DFT results

Crystal  Space group  experiment  Theory  Result
GaMn$_3$Ti$_4$  Pmmm  -  r2SCAN meta-GGA  net magnetization 0.29 μB per atom
ZnPdZr  P6$_3$/mmc  -  r2SCAN meta-GGA  unsigned quadrupole coupling constant (QCC) of Pd 153 MHz; highest pure quadrupole resonance frequency of palladium 45.8 MHz; EFG tensor eigenvalue V$_{zz}$ for Zn 5.85 ×10²¹ V/m²; Zn quadrupolar asymmetry parameter η$_Q$ 0.00; unsigned quadrupole coupling constant (QCC) of Zn 17.3 MHz; highest pure quadrupole resonance frequency of zinc 5.18 MHz
MnBe$_2$RbCl$_8$  P$\bar{1}$  -  HSE06 hybrid DFT  theoretical VBM–CBM gap 1.07 eV
Cs4PbO4  P21/c  -  r2SCAN+rVV10  E$_{hull}$ 0.0 meV atom⁻¹; cohesive energy 3.38 eV atom⁻¹; density 5.72 g/cm3; ΔH$_f$ (incl. SOC) -1.408 eV atom⁻¹
Pt$_6$PdRh  P4/mmm  -  r2SCAN meta-GGA  imaginary part of the interband dielectric function at 3 eV 12; imaginary part of the interband dielectric function at 5 eV 4.4
AlCrWO6  P-31c  -  r2SCAN+U  oxygen 2p occupation number per atom 5.0; centroid of the occupied O 2p PDOS (E$_{VBM}$ = 0) -3.24 eV
AgPtS$_2$O$_8$  C2/m  -  r2SCAN meta-GGA  stiffness coefficient c$_{44}$ 27.8 GPa; stiffness coefficient c$_{55}$ 11.2 GPa; stiffness coefficient c$_{66}$ 16.0 GPa; stiffness coefficient c$_{15}$ 10.4 GPa; stiffness coefficient c$_{25}$ 11.9 GPa; stiffness coefficient c$_{35}$ 13.2 GPa
PtPd$_2$Hf  I4/mmm  -  r2SCAN meta-GGA  imaginary part of the interband dielectric function at 3 eV 18; imaginary part of the interband dielectric function at 5 eV 12
Sr3LaAl8  P3m1  -  r2SCAN meta-GGA  EFG tensor eigenvalue V$_{zz}$ for La 3.23 ×10²¹ V/m²; La quadrupolar asymmetry parameter η$_Q$ 0.00; unsigned quadrupole coupling constant (QCC) of La 16.1 MHz; highest pure quadrupole resonance frequency of lanthanum 3.45 MHz
Zr2Zn3In3  Pmmm  -  r2SCAN meta-GGA  zirconium 4d occupation number per atom 3.6; occupied Zr 4d band centre relative to E$_F$ -1.91 eV; zinc 3d occupation number per atom 9.9; occupied Zn 3d band centre relative to E$_F$ -7.47 eV; indium 5s occupation number per atom 1.2; occupied In 5s band centre relative to E$_F$ -6.14 eV
AgInTe$_2$ (silver indium telluride)  P$\bar{4}$m2  -  r2SCAN+rVV10  avg. Bader vol. (Ag) 25.3 Å³; avg. Bader vol. (In) 24.9 Å³; avg. Bader vol. (Te) 41.7 Å³
CuBiSCl$_2$  Cmcm  -  r2SCAN meta-GGA  EFG tensor eigenvalue V$_{zz}$ for Cl 4.97 ×10²¹ V/m²; Cl quadrupolar asymmetry parameter η$_Q$ 0.14; unsigned quadrupole coupling constant (QCC) of Cl 9.82 MHz; highest pure quadrupole resonance frequency of chlorine 4.93 MHz
spinel cobalt(II,III) oxide  -  bulk modulus 190.5 GPa (polycrystal, 295 K, resonant ultrasound spectroscopy)  r2SCAN+U  first-order pressure coefficient of the electronic gap 0.2 meV/GPa; theoretical change in band gap per unit volumetric strain -0.04 eV; theoretical hydrostatic deformation potential of the lowest direct gap (dE/d ln V) -0.37 eV; volume dependence of the magnetic moment, ∂ln m/∂ln V 1.49; bulk modulus under hydrostatic loading 220 GPa
CrTi$_{10}$Sb$_5$  I422  -  r2SCAN meta-GGA  DOS at the Fermi level 0.78 per eV per atom
Ba$_3$NiC$_3$N$_3$  P6$_3$/m  -  r2SCAN meta-GGA  nitrogen 2p occupation number per atom 3.9; occupied N 2p band centre relative to E$_F$ -6.40 eV
Mn$_2$Tl$_3$LiCl$_9$  P$\bar{3}$m1  -  r2SCAN+U  net magnetization 0.60 μB per atom
InLa$_{12}$Si$_6$  Im$\bar{3}$  -  r2SCAN meta-GGA  atomic volume 31.1 Å^3/atom
ZnNi$_8$Ge$_2$  Immm  -  r2SCAN meta-GGA  energy width ΔE of the hyperbolic window 0.00 eV; mean ε2 over 800–2500 nm (interband only, no Drude term) 53
IrCa$_3$  Pnma  -  r2SCAN meta-GGA  K$_0$ 37 GPa
RuAlO$_4$  P2$_1$/c  -  r2SCAN meta-GGA  stiffness coefficient c$_{46}$ -34.3 GPa
GaAg  R$\bar{3}$m  -  r2SCAN meta-GGA  imaginary part of the interband dielectric function at 0.5 eV 97; imaginary part of the interband dielectric function at 0.75 eV 67; imaginary part of the interband dielectric function at 1 eV 52; imaginary part of the interband dielectric function at 1.25 eV 38; imaginary part of the interband dielectric function at 1.5 eV 30; imaginary part of the interband dielectric function at 2 eV 19
LuB$_3$H$_{12}$  Fm$\bar{3}$c  -  r2SCAN meta-GGA  atomic volume 9.7 Å^3/atom
AlIr$_5$Zr$_2$  Pbam  -  r2SCAN meta-GGA  wavelength at the reflectance minimum 650 nm; reflectance at the dip 50 %
C$_{16}$H$_{16}$Au$_2$Cl$_4$CuN$_{10}$  C2/m  -  r2SCAN+rVV10 shifted to the HSE06 gap  refractive index n (λ → ∞) 1.70; optical permittivity ε$_{opt}$ 2.87; index of refraction n for 589 nm light 1.72; zero-frequency electronic birefringence Δn(0) 0.243; 589 nm birefringence 0.256; constringence 36
CsGeAt$_3$  R3m  -  r2SCAN shifted to the HSE06 gap+SOC  refractive index n (λ → ∞) 3.37; optical permittivity ε$_{opt}$ 11.4; index of refraction n for 589 nm light 2.94; zero-frequency electronic birefringence Δn(0) 0.080; 589 nm birefringence 0.239; direct absorption onset at α = 1 μm⁻¹ 0.44 eV
Sr2Ag4Zn3  Fmmm  -  r2SCAN meta-GGA  volume-specific absorption cross-section σ$_{abs}$/V of a small sphere in H₂O (400–700 nm) 27 μm²/μm³; volume-specific absorption cross-section σ$_{abs}$/V of a small sphere in H₂O (700–1350 nm) 3.5 μm²/μm³
Ce3Ni2Sn7  Cmmm  -  r2SCAN meta-GGA  energy width ΔE of the hyperbolic window 0.00 eV; mean ε2 over 800–2500 nm (interband only, no Drude term) 43
LaAsOSe$_2$  P4/nmm  -  r2SCAN+rVV10  density 5.83 g/cm3
Pb$_2$Pu  I4$_1$/amd  -  r2SCAN meta-GGA  avg. Bader vol. (Pu) 24.7 Å³; avg. Bader vol. (Pb) 31.0 Å³
Na4HfO4  P-1  -  r2SCAN+SOC  energy separation of the spin-split valence bands 0.00 meV; spin-splitting parameter α of the valence band 0.00 eV Å; conduction-band spin splitting 0.00 meV; spin-splitting parameter α of the conduction band 0.00 eV Å
InCu$_2$Pd$_3$  Cmmm  -  r2SCAN meta-GGA  atomic volume 14.6 Å^3/atom
(NH$_4$)$_2$SO$_3$·H$_2$O  P2$_1$/c  -  r2SCAN+rVV10  electron density-of-states effective mass 1.3 m₀; effective density of states in the conduction band at room temperature 3.6e+19 per cm³; energy offset of the second conduction band from the first 0.28 eV; hole effective mass 18 m₀; density-of-states mass m$_d$* for holes 14 m₀; N$_v$ at room temperature 1.3e+21 per cm³